First-principles data

crystal	space group	system	functional	remark	result	measured
tetragonal MnTe	I-4m2, no. 119	-	LDA+U	-	largest atomic spin magnetic moment 4.435 μB	MnTe (NiAs type, P63/mmc): ordered moment = 5 μB (for Mn)
monoclinic Al2BInP4	Cm, no. 8	neutral P vacancy (V_P) (site 3 of 4), 32-atom supercell	PBEsol	-	largest atomic spin magnetic moment 0.121 μB	-
YMnGeO5	P-1	-	r²SCAN	-	largest atomic spin magnetic moment 3.365 μB	-
rhombohedral F6MgMn2(0001) surface	R-3, no. 148	20.3-Å-thick slab	r²SCAN	-	largest atomic spin magnetic moment 4.418 μB	-
monoclinic Ca2MnO6Sb	C2/m, no. 12	-	PBEsol	not the ground state	largest atomic spin magnetic moment 3.270 μB	-
Ba3Cu2O5	-	(010) film, around 8 Å in thickness, indices relative to the ordered structure's axes, outermost Ba exchanged for Pb	HSEsol	-	largest atomic spin magnetic moment 0.386 μB	-
Ca4IrO6	R-3c	-	LDA	-	largest atomic spin magnetic moment 0.544 μB	ordered moment = 0.42 μB (for Ir, 4 K, neutron powder diffraction)
Cl6Cs2MnTl	-	(110) film, around 8 Å in thickness, indices relative to the ordered structure's axes, outermost Cl exchanged for F	r²SCAN	-	largest atomic spin magnetic moment 3.349 μB	-
trigonal Br6Li2U	P-31c, no. 163	-	r2SCAN+D3(BJ)	not the ground state	largest atomic spin magnetic moment 1.948 μB	-
thortveitite-type Ge2O7Sc2	-	W incorporated on the Sc sublattice (W_Sc), 1 out of 8	PBEsol	doubtful: two programs disagree under PBEsol	largest atomic spin magnetic moment 1.441 μB	-
monoclinic MnNaO4Rb2	P21/m, no. 11	-	LDA	-	largest atomic spin magnetic moment 1.345 μB	-
cubic Ba2CoO6Re	Fm-3m, no. 225	-	r2SCAN+rVV10	not the ground state	largest atomic spin magnetic moment 2.389 μB	-
orthorhombic AlF5V	Immm, no. 71	-	PBEsol	-	largest atomic spin magnetic moment 2.340 μB	-
tetragonal ClIN2U2	P4mm, no. 99	-	optPBE-vdW	-	largest atomic spin magnetic moment 1.980 μB	-
NpO2	Fm-3m	(111) surface, 12.3 Å film	HSEsol	-	largest atomic spin magnetic moment 2.656 μB	-
α-MnMoO4	-	-	r2SCAN+rVV10	not the ground state	largest atomic spin magnetic moment 4.247 μB	-
trigonal Ga2Mg2S5	P-3m1, no. 164	neutral Ga vacancy (V_Ga), 36-atom supercell	r2SCAN+D3(BJ)	doubtful	largest atomic spin magnetic moment 1.321 μB	-
rhombohedral O4PuSr(11-20) surface	R-3m, no. 166	3.9-Å-thick slab	HSE06	-	largest atomic spin magnetic moment 2.017 μB	-
orthorhombic CuF3Na(001) surface	Pnma, no. 62	10.7-Å-thick slab	SOGGA	-	largest atomic spin magnetic moment 0.689 μB	-
trigonal Ba3O9ScTi2	P-3m1, no. 164	neutral O vacancy (V_O) (next to 1 Sc and 1 Ti), 30-atom supercell	r²SCAN	-	largest atomic spin magnetic moment 0.000 μB	-
orthorhombic AgCo2F8Ga	Cmmm, no. 65	-	r2SCAN+rVV10	not the ground state	largest atomic spin magnetic moment 2.681 μB	-
cubic CaF6He2Zr	Fm-3m, no. 225	neutral Zr vacancy (V_Zr), 40-atom supercell	LDA	doubtful: the cell's symmetry or starting geometry may have kept it from a lower structure	largest atomic spin magnetic moment 0.583 μB	-
CoPd3Ni4	C2/m	Fe substituting for Co, 1 in 4	HSE06	-	largest atomic spin magnetic moment 3.545 μB	-
tetragonal Cl6Cs2CuMn(100) surface	I4/mmm, no. 139	14.4-Å-thick slab	r²SCAN	-	largest atomic spin magnetic moment 4.376 μB	-
triclinic Fe2O14P4Pb	P-1, no. 2	-	r2SCAN+rVV10	not the ground state	largest atomic spin magnetic moment 4.126 μB	-
beta-K2SO4-type Ba2O4Si	-	Nb incorporated on the Si sublattice (Nb_Si), 1 out of 4	r²SCAN	doubtful: two programs disagree under PBEsol	largest atomic spin magnetic moment 0.438 μB	-
Zr2CoNi3Si4	P-4m2	-	LDA	doubtful: the smearing may have much effect on the result	largest atomic spin magnetic moment 0.003 μB	-
monoclinic Li3NaNpO5	Cm, no. 8	-	PBEsol+SOC	-	largest atomic spin magnetic moment 0.957 μB; largest magnitude of the atomic orbital moment μL 0.623 μB; energy relative to the composition-weighted average of Na4NpO5 and Li4NpO5 in their I4/m forms 28.46 meV atom⁻¹	-
orthorhombic ClHMnO	Cmc21, no. 36	-	r2SCAN+rVV10	-	largest atomic spin magnetic moment 4.380 μB	-
orthorhombic O8Ti2VW	Cmmm, no. 65	-	HISS	not the ground state	largest atomic spin magnetic moment 1.719 μB	-
trigonal CoF2O6S2	P-3, no. 147	sheet, 2 layers thick	SOGGA	-	largest atomic spin magnetic moment 2.639 μB	-
trigonal As2CoO6(10-11) surface	P-31m, no. 162	6.1-Å-thick slab	r²SCAN	not the ground state	largest atomic spin magnetic moment 2.623 μB	-